First-principles data

compound & symmetry & functional & remark & theoretical bandgap [eV] & expt. \\
\hline
orthorhombic BaErCuS₃ & Cmcm, No. 63 & r2SCAN & 4f levels left out & 1.4 & - \\
cubic Laves phase CaIr₂ & - & r2SCAN & - & 0.0 & band gap 0 eV (C15, a metal, no gap) \\
rhombohedral ordered SrSe₀.₇₅S₀.₂₅ & R3̄m, No. 166 & r2SCAN+rVV10 & - & 2.6 & - \\
PrAsO4 & I41/a & r2SCAN & 4f levels left out & 5.0 & - \\
SrAl2C2 & P-3m1 & r2SCAN & - & 0.7 & - \\
rhombohedral Ca₃RuO₆ & R3̄, No. 148 & r2SCAN & - & 0.0 & - \\
rhombohedral Ba₂NiTe₃O₁₂ & R3̄m, No. 166 & r2SCAN+U & - & 1.9 & - \\
rhombohedral TmMo₆S₈ & R3̄, No. 148 & r2SCAN & 4f levels left out & 0.0 & band gap 0 eV (Chevrel phase, a metal, no gap) \\
FeS6F2 & P-1 & r2SCAN+rVV10 & - & 1.2 & - \\
triclinic VCl₃ & P1̄, No. 2 & r2SCAN+U+rVV10 & - & 1.4 & VCl3 (R-3): band gap 2.08 eV (film, 1 layer, 4.3 K, scanning tunnelling spectroscopy) \\
monoclinic KFeSe₂ & C2/c, No. 15 & r2SCAN+rVV10 & - & 1.1 & - \\
monoclinic HfS₂ & P2₁/m, No. 11 & r2SCAN & - & 1.5 & HfS2 (P-3m1): band gap 1.9 eV \\
La4NS3Cl3 & P63mc & r2SCAN & - & 3.4 & - \\
tetragonal LiCoAs & P4/nmm, No. 129 & r2SCAN & - & 0.0 & - \\
monoclinic Ba₂Pr₂Co₄O₁₁ & P2/m, No. 10 & r2SCAN+U & 4f levels left out & 0.0 & - \\
monoclinic Sn₃IrS₈ & C2/m, No. 12 & r2SCAN+rVV10 & - & 0.0 & - \\
monoclinic Cu₂HgGeTeS₃ & Cm, No. 8 & r2SCAN & - & 0.2 & - \\
tetragonal MgBeSe₂ & I4̄2d, No. 122 & r2SCAN & - & 3.3 & - \\
orthorhombic Cu₂SiO₃ & Imm2, No. 44 & r2SCAN & - & 0.9 & - \\
tetragonal BaPr₂MnS₅ & I4/mcm, No. 140 & r2SCAN & 4f levels left out & 1.4 & - \\
monoclinic PaCl₅ & C2/c, No. 15 & r2SCAN+rVV10 & - & 2.6 & - \\
HfF4 & P42/m & r2SCAN & - & 6.6 & - \\
monoclinic NiSiO₃ & C2/c, No. 15 & r2SCAN+U & - & 3.6 & - \\
tetragonal CaCu₂O₂ & I4₁/amd, No. 141 & r2SCAN & - & 1.7 & - \\
trigonal Ba₃Bi₂FeO₉ & P3̄m1, No. 164 & r2SCAN+U & - & 0.0 & - \\
cubic Ba₃GeO₅ & P4̄3m, No. 215 & r2SCAN & - & 2.9 & - \\
phoenicochroite (Pb₂CrO₅) & - & r2SCAN & - & 1.9 & Pb2CrO5 (C2/m): band gap 2.4 eV (film, spectral photoconductivity) \\
rhombohedral HgInPSe & R3m, No. 160 & r2SCAN+rVV10 & - & 0.2 & - \\
stannite-type CuZn₂InS₄ & - & r2SCAN & - & 1.2 & - \\
rhombohedral Rb₃Sc₃ThTe₈ & R3̄m, No. 166 & r2SCAN+rVV10 & - & 1.2 & - \\
monoclinic Bi₄Ti₃O₁₂ & Cc, No. 9 & r2SCAN & - & 2.8 & Bi4Ti3O12 (phase not stated): band gap 3.1 eV \\
monoclinic BiTeO₄ & Cc, No. 9 & r2SCAN & - & 3.1 & - \\